First-principles data

CaZnOS [P63mc] | HSE | calculated electronic band gap 4.1 eV; vs measured: band gap = 3.7 eV (experimental value quoted from Sambrook et al. 2007)
Cu2BaAs2 [P4/nmm] | r2SCAN, for the best-conducting or the mean polarisation (remark: above a zero of ε1 at 1.97 eV that is too damped to count) | lowest plasmon energy for the most conductive or the average polarisation 13.01 eV
NbRbB2O6 [Cc] | r²SCAN | theoretical density 3.54 g/cc | ΔE vs. competing phases -10 meV atom⁻¹ | atomisation energy per atom 6.34 eV/atom
c-BAs | r²SCAN | ε∞ (r2SCAN) 9.30
Pt2PdS6 [R-3m] | r2SCAN+rVV10 | formation enthalpy -0.4 eV/atom
ZnAc2GeO6 [Fm-3m] | r²SCAN | theoretical density 9.24 g/cc | atomisation energy per atom 5.75 eV/atom
double perovskite Ba2YSbO6 [Fm-3m] | r²SCAN | theoretical density 6.44 g/cc | ΔE vs. competing phases -110 meV atom⁻¹ | atomisation energy per atom 5.73 eV/atom
V2ZrO6F2 [P-3m1] | r²SCAN | magnetic moment per atom 0.0 μ_B/atom
CrLiO2 [Fd-3m] | r2SCAN+U | theoretical density 4.34 g/cc | ΔE vs. competing phases -138 meV atom⁻¹
C15 Ru2La | r²SCAN | Fermi velocity 3.52 10⁵ m/s
B2 PdCa, compare: elements | DFT-LDA | LDA equilibrium volume 19.84 A^3/atom | formation energy in the local density approximation -0.667 eV/atom
NaBBr4 [Cmcm] | rev-vdW-DF2 | formation enthalpy -0.8 eV/atom
NbS3-I [P-1] | HSE | calculated min. direct gap 1.40 eV; vs measured: NbS3 (type II, P21/m): band gap = 0.38 eV (Peierls (CDW) gap 2Δ, below the Peierls transition, resistivity)
Al2Ba3As4 [Pnma] | r²SCAN | theoretical density 4.79 g/cc | ΔE vs. competing phases -13 meV atom⁻¹ | atomisation energy per atom 3.93 eV/atom; vs measured: Al2Ba3As4 (orthorhombic): density = 4.909 g/cm³ (200 K, from X-ray cell)
Sr2NF [R-3m] | HSE | calculated electronic band gap 2.7 eV
TcLaGeSi [Cmcm] | r²SCAN | formation enthalpy -0.7 eV/atom
Rb2GeS3 [C2/m] | r2SCAN+rVV10 | formation enthalpy -1.1 eV/atom
wurtzite BeS [P6_3mc] | r²SCAN | static εr 7
Be4AgPd [F-43m] | isotropic Eliashberg theory in PBEsol | isotropic Eliashberg Tc 0.0 K
CdTiO3 [Pnma] | r²SCAN | magnetic moment per atom 0.0 μ_B/atom
CuSe [F-43m] | PBEsol, at 300 K with vibrations | PBEsol volume at room temperature including vibrational effects 19.78 A^3/atom; vs measured: CuSe (P63/mmc): volume = 19.31 Å³/atom (diffraction)
RbIO3 [R3m] | r²SCAN | theoretical density 4.62 g/cc | ΔE vs. competing phases -115 meV atom⁻¹ | atomisation energy per atom 3.11 eV/atom; vs measured: density = 4.56 g/cm³
Ti3CAs [Cmcm] | r²SCAN | formation enthalpy -1.0 eV/atom
chalcopyrite AlAgS2 | r2SCAN, of the electrons alone | refr. index 2.294 | double refraction 0.076; vs measured: refractive index = 2.3 (chalcopyrite)